Calculated properties

We ran r2SCAN meta-GGA on wurtzite-kesterite ZnAg₂SiS₄ (0 1 0) and found that its surface energy γ is 0.3 J m-2.
When orthorhombic MnB₄ (manganese tetraboride) (Pnnm, orthorhombic) is calculated with r2SCAN meta-GGA, the modulus of elasticity in shear is 264 GPa and the Young's modulus is 602 GPa.
We ran r2SCAN+rVV10 on monoclinic K₂SeO₄ (potassium selenate) (P2₁/c, monoclinic) and found that its magnetic moment per atom is 0.0 μB per atom.
We ran r2SCAN meta-GGA on Y3TaO7 (C2221) and found that its maximum thickness-extensional electromechanical coupling k_t² is 0.0 %, its maximum longitudinal piezoelectric coefficient d33 is 0.8 pC/N, its piezoelectric coefficient e33 along the direction of its maximum is 0.14 C/m2, its highest e31,f of a substrate-clamped film is 0.27 C/m2, its maximum longitudinal piezoelectric voltage coefficient is 4.2 mV m/N and its maximum energy harvesting figure of merit e31,f²/ε is 0.4 GPa.
When orthorhombic ScBa₂As₂ (Ibam, orthorhombic) is calculated with r2SCAN meta-GGA, the modulus of elasticity in shear is 17 GPa and the Young's modulus is 44 GPa.
We ran TASK on MgCdTeS (P3m1) and found that its calculated direct–fundamental bandgap difference (TASK) is 0.00 eV.
When trigonal In₂Mg₂SeS₄ (P-3m1, trigonal) is calculated with r2SCAN+rVV10, the r2SCAN phonon thermal conductivity in the a direction at 300 K from Boltzmann transport theory is 9.03 W/mK, the component of the lattice thermal conductivity tensor along b at 300 K (DFT-r2SCAN, BTE) is 9.03 W/mK, the c-axis phonon thermal conductivity κph at T = 300 K (Boltzmann transport equation, r²SCAN meta-GGA) is 1.61 W/mK, the phonon mean-free-path at a normalised accumulated thermal conductivity of 0.5 at 300 K (Peierls–Boltzmann equation, r²SCAN) is 41.8 nm, the directionally averaged lattice thermal conductivity κl at 300 K for a monoisotopic composition (Peierls–Boltzmann equation, r2SCAN) is 6.62 W/mK and the relative weight of four-phonon processes in the scattering of heat-conducting phonons at 300 K (r2SCAN Boltzmann transport) is 10.4 %.
We ran phonons alone in r2SCAN, at 300 K on monoclinic ZnLaC (C2/m, monoclinic) and found that its electron MFP at 300 K (r²SCAN, incl. SOC correction if any) is 2.3 nm and its ρph(300 K) from r2SCAN with any SOC correction is 75.68 uOhm cm.
We ran r2SCAN meta-GGA on rhombohedral In₃Ag₃Mg (11-20) (R-3, rhombohedral) and found that its surface energy γ is 0.7 J m-2.
We ran the Bethe-Salpeter equation for an X-ray absorption spectrum (on r2SCAN's bands) on Ga3SiCN3 (P3m1) and found that its σ_abs at the first C K-edge XAS peak (BSE) is 2.50 Mb.
When rhombohedral Ni₂CdTeO₆ (R3, rhombohedral) is calculated with r2SCAN+U, with HSE06's ε∞, the maximum thickness-extensional electromechanical coupling k_t² is 1.2 %, the maximum longitudinal piezoelectric voltage coefficient is 47.3 mV m/N, the maximum energy harvesting figure of merit e31,f²/ε is 5.3 GPa and the max. thickness-shear k² is 4.3 %.
We ran r2SCAN+U on monoclinic SrCr₃P₄O₁₄ (P2₁/c, monoclinic) and found that its magnetic moment per atom is 0.0 μB per atom.
When monoclinic IrMgBr₆ (0 0 1) (C2, monoclinic) is calculated with r2SCAN meta-GGA, the surface energy γ is 0.0 J m-2.
When monoclinic ordered Hg₀.₅Cd₀.₅O (C2/m, monoclinic) is calculated with r2SCAN+rVV10, the largest principal value of the r2SCAN BTE lattice thermal conductivity tensor at 300 K is 12.62 W/mK.
When monoclinic Mn₂Ge₃O₈ (C2/m, monoclinic) is calculated with r2SCAN+U, the average volume per atom is 11 Å³/atom.
When tetragonal NbTaSe (P4/nmm, tetragonal) is calculated with vdW-DF-cx, the magnetic moment per atom is 0.0 μB per atom.
When cubic V₂TiO₄ (Fd-3m, cubic) (temperature: 300, mass of: Ti, mass: 178.5) is calculated with Boltzmann equation in r2SCAN+U, with Ti's mass set to 178.5 (remark: without scattering by spins), the average lattice thermal conductivity at 300 K (BTE, r2SCAN+U) with the atomic mass of one element changed is 26.37 W/mK, the phonon thermal conductivity κph in the best heat-conducting direction at 300 K with the mass of one atomic species altered (Boltzmann transport, r2SCAN with a Hubbard U correction) is 26.37 W/mK, the r2SCAN+U BTE phonon thermal conductivity κph in the direction of poorest heat conduction at 300 K, with one element's atomic mass changed is 26.37 W/mK, the ratio of highest to lowest directional lattice thermal conductivity at 300 K from the Boltzmann transport equation with r2SCAN+U and a modified atomic mass for one element is 1.00, the average isotopically pure lattice thermal conductivity at 300 K (BTE, r2SCAN+U, atomic mass of one element modified) is 27.08 W/mK and the κ_lat(300 K) along the a axis from the BTE with r2SCAN+U force constants and mass substitution on one element is 26.37 W/mK.
When MgZn2-type Zn₂Ti is calculated with r2SCAN meta-GGA, the average volume per atom is 15 Å³/atom. In the lab, it shows a volume of 15.19 Å³/atom (diffraction).
When cubic ZnAuLi₂ (F-43m, cubic) is calculated with r2SCAN meta-GGA, the average volume per atom is 15 Å³/atom.
We ran r2SCAN meta-GGA on the (310) surface of Ti4TaN5 (I4/m) and found that its surface energy γ is 1.5 J m-2.
When rhombohedral W₂Y₂O₇ (11-20) (R3m, rhombohedral) is calculated with r2SCAN meta-GGA, the surface energy γ is 1.4 J m-2.
When cubic Nb₄Ba₃O₁₂ (Im-3m, cubic) is calculated with r2SCAN meta-GGA, the optical transmission window width above the lowest-energy plasmon is 2.18 eV, the spectral bandwidth of optical hyperbolicity is 0.00 eV, the chroma C* is 23, the CIELAB lightness is 22, the a* is -5 and the CIELAB b* is -23.
We ran r2SCAN meta-GGA on trigonal AgLuTe₂ (10-12) (P3m1, trigonal) and found that its surface energy γ is 0.3 J m-2.
We ran r2SCAN meta-GGA on orthorhombic CuCaGe₂ (1 0 0) (Cmcm, orthorhombic) and found that its work function φ is 3.7 eV.